Compound & Space group & Case & Functional & Result & lab value \\
\hline
RbNi2Se2 & I4/mmm & (001) surface & PBE & surface energy σ 0.27 J/m2 & - \\
CeNiGa & P$\bar{6}$2m & - & PBEsol & total magnetic moment per atom 0.00 μ_B/atom & - \\
magnesium-doped AlSb with a dopant concentration of 10^18.5 cm⁻³, grown at 525 °C with anion share 0.5 and a hydrogen partial pressure of 10^−2.5 bar & - & - & r2SCAN & log10 of the free hole concentration p in cm⁻³ 18.50; log10 concentration at the solubility limit (at./cm³) 19.08; supersaturation Δμ -0.187 eV & - \\
1.6 µm of AlGaAsP, doped to 1e15 cm⁻³ & - & - & PBEsol & energy of formation from the binary constituents 24.0 meV per atom & - \\
Na$_{7}$O$_{2}$Br$_{3}$ & I4/mmm & - & r2SCAN & ρ 2.97 g/cm^3; energy above the convex hull of competing phases 1 meV per atom; E$_{coh}$ 3.04 eV per atom & - \\
RbLiY$_{2}$O$_{4}$ & R3m & - & r2SCAN & ΔH$_{f}$ -3.02 eV per atom & - \\
SnCl$_{2}$ & P4/nmm & - & HSE06+D3 & calculated smallest direct gap 3.79 eV; ρ 4.31 g/cm^3; energy above the convex hull of competing phases 93 meV per atom & SnCl2 (Pnma): band gap 3.9 eV (300 K, diffuse reflectance); SnCl2 (phase not stated): density 3.95 g/cm³ (orthorhombic) \\
Sr$_{2}$Pt & Pnma & - & r2SCAN & ρ 6.57 g/cm^3; energy above the convex hull of competing phases 40 meV per atom; E$_{coh}$ 3.76 eV per atom; density of states at the Fermi energy 0.26 per eV per atom & - \\
RbCu4S4 & P-3m1 & (10-13) surface & PBE & work function φ 4.26 eV & - \\
TiNi$_{12}$Si$_{3}$ & Im$\bar{3}$m & - & r2SCAN & total magnetic moment per atom 0.00 μ_B/atom & - \\
Au/Pd(100) (ε = +2%, T = 365 K, F = 0.2 ML/s) & - & - & PBE hop and exchange barriers with kinetic Monte Carlo & atoms entering the seed layer via the exchange mechanism 0.3 % & - \\
NaLiS & P4/nmm & - & r2SCAN+U ΔSCF (by force constants at a structure that a learned potential relaxed and DFT didn't) & spectral width of Eu(II) luminescence at 300 K 192 meV & - \\
(041)-oriented La$_{4}$NiN surface & Cmcm & non-spin-polarized & r2SCAN & work function φ 2.81 eV & - \\
CdIr$_{2}$Se$_{4}$ & Fd$\bar{3}$m & H interstitial & the study of a defect in HSE06 (on r2SCAN's structures) & HSE06 donor charge transition level below the conduction band minimum 0.57 eV; E$_{A}$ − E$_{VBM}$ of the defect (HSE06) 1.10 eV; deepest defect level from the nearest band edge (HSE06) 0.57 eV & - \\
2 nm thick TiN with Σ5(210) grain boundaries decorated with both Al and P & - & - & PBE with saddles & base-10 logarithm of the lifetime in hours 4.45; energy of solution of a Cu atom 1.06 eV; activation energy for copper migration 0.828 eV; γ$_{GB}$ -0.809 J/m2 & - \\
TlSbF$_{6}$ & R$\bar{3}$ & - & r2SCAN & ρ 5.66 g/cm^3; energy above the convex hull of competing phases -169 meV per atom; E$_{coh}$ 3.71 eV per atom & - \\
Th2Co2Tl & Pmmn & - & r2SCAN+rVV10 & ΔH$_{f}$ -0.16 eV per atom & - \\
BaScPb & I4/mmm & - & r2SCAN+rVV10 & calculated smallest direct gap 0.11 eV & - \\
LiSi$_{5}$BO$_{12}$ & P1 & - & r2SCAN & ε$_{elec}$ from r2SCAN 1.80 & - \\
(11$\bar{2}$1)-oriented Na$_{2}$Pt surface & P6/mmm & - & PBE & work function φ 2.64 eV & - \\
GaSb incorporating 40% AlSb and 10^18.2 beryllium atoms per cm³, grown at 400 °C with anion share 0.6 under a hydrogen pressure of 10^−3 bar and subsequently heat-treated at 350 °C & - & - & HSE (33% exact exchange) defect energies in mass action & log10 of the free hole concentration p in cm⁻³ 18.20; supersaturation Δμ -0.154 eV & - \\
LaRhAs & I4$_{1}$md & - & PBE & atomic volume 22.3 Å³/atom & volume 21.84 Å³/atom (diffraction) \\
DyIrSi3 & I4mm & (100) surface & r2SCAN & work function φ 4.33 eV & - \\
B2 PdIn & - & - & PBE & ΔH$_{f}$ -0.49 eV per atom & formation enthalpy -122.8 kJ/mol (powder, 320 K, liquid-tin solution calorimetry) \\